Computed values

## NiBaLi6O6 [R-3m, no. 166]
PBE results
D_calc: 4.10 g/cm3
energy relative to competing phases: 76 meV atom⁻¹
cohesive energy Ec: 4.21 eV atom⁻¹

## MgCu3Br5 [Cm, no. 8]
r2SCAN+rVV10 results
volume: 24.8 Å^3/atom

## Nb9O18I10 [C2/m]
r2SCAN+rVV10 results
magnetic moment: 0.00 μB/atom

## beta-FeLiPO4, element: Fe
PBEsol+U+V results
average linear-response Hubbard U: 7.48 eV
average metal–ligand intersite Hubbard V from linear response: 0.99 eV
fraction of d character at the top of the valence band in PBEsol+U+V: 18 %

## LiAlSi2O6 [C2/c]
DD-r2SCANH results
lowest direct band-to-band transition energy minus band gap in DD-r2SCANH: 0.10 eV

## Tc2Si [I4/mmm, no. 139]
r²SCAN results
volume: 13.2 Å^3/atom

## K2CrBr4 [C2/m]
r2SCAN+rVV10 results
D_calc: 2.94 g/cm3
energy relative to competing phases: 43 meV atom⁻¹
cohesive energy Ec: 3.16 eV atom⁻¹

## BeTb2S4 [Pm, no. 6]
r2SCAN+rVV10 results
volume: 22.8 Å^3/atom

## ordered Cs0.5Na0.5Te [I4/mcm, no. 140]
HSE06 results
calculated band-gap energy: 1.43 eV

## Ni2Li13N4 [P3m1, no. 156]
r²SCAN results
volume: 13.2 Å^3/atom

## GaTi2 [I4/mcm, no. 140]
PBE results
heat of formation: -0.31 eV atom⁻¹
experiment: GaTi2 (P63/mmc): formation enthalpy -117 kJ/mol (give or take 0.015, by high-temperature direct synthesis calorimetry)

## AlLiI4 [P-42c, no. 112]
r2SCAN+rVV10 results
heat of formation: -0.97 eV atom⁻¹

## NbSeSCl2 [Cm]
HSE06 results
calculated band-gap energy: 2.04 eV

## CoMnSe2O6 [P21/c, no. 14], transition: Néel
r2SCAN+U fit to orders results
molecular-field Néel point (fit to ordered spin states): 50 K
θCW (fit to energies of magnetic configurations): -48 K
spin-wave bandwidth (total-energy mapping method): 9 meV
magnon velocity from energy mapping: 2.4 km/s

## NbFeCl6 [C2, no. 5]
r2SCAN+U+rVV10 results
magnetic moment: 0.38 μB/atom

## clinosafflorite (CoAs2)
HSE06 results
calculated band-gap energy: 0.27 eV
experiment: band gap 0.35 eV (thermal gap, approximate)

## Li2Ni3F12 [P2]
r²SCAN results
heat of formation: -2.17 eV atom⁻¹

## In3Pd5 [Pbam, no. 55]
PBE results
volume: 17.2 Å^3/atom
experiment: volume 16.35 Å³/atom (diffraction)

## Ga4Hg2Y3 [P-62m, no. 189]
r²SCAN results
volume: 21.6 Å^3/atom

## Mg2Cu3O6 [P1, no. 1]
r²SCAN results
heat of formation: -1.46 eV atom⁻¹

## KC4N3 [P-1]
r²SCAN results
D_calc: 1.50 g/cm3
energy relative to competing phases: 278 meV atom⁻¹
cohesive energy Ec: 5.62 eV atom⁻¹

## UThN2 [R-3m, no. 166]
PBE results
volume: 15.8 Å^3/atom

## Cs2BaGe4 [I-42m]
r²SCAN results
magnetic moment: 0.00 μB/atom

## Ni3K2Te4 [Fmmm, no. 69]
r²SCAN results
magnetic moment: 0.00 μB/atom

## WOI3 [P42/mnm, no. 136]
r2SCAN+rVV10 results
D_calc: 6.39 g/cm3
energy relative to competing phases: -20 meV atom⁻¹
cohesive energy Ec: 3.89 eV atom⁻¹

## ZrBiCsS4 [Pmc21, no. 26]
r2SCAN+rVV10 results
volume: 26.8 Å^3/atom

## B2S2O9 [C2]
PBE results
calculated band-gap energy: 6.42 eV

## NaBiSe2 [R-3m]
PBE results
magnetic moment: 0.00 μB/atom

## rock-salt ScSb [Fm-3m]
r2SCAN+rVV10 results
D_calc: 5.49 g/cm3
cohesive energy Ec: 4.62 eV atom⁻¹
density of states at the Fermi level: 0.15 per eV per atom
experiment: cohesive energy 4.01 eV per atom (heats of formation)

## chalcopyrite AgGaS2 [I-42d]
r²SCAN results
r2SCAN electronic dielectric constant: 6.27
experiment: electronic permittivity 5.7 (chalcopyrite)

## BeCeN2 [I-42d, no. 122]
r²SCAN results
calculated minimum direct band gap: 0.48 eV

## Ta2Ge [I4/mcm, no. 140]
PBE results
magnetic moment: 0.00 μB/atom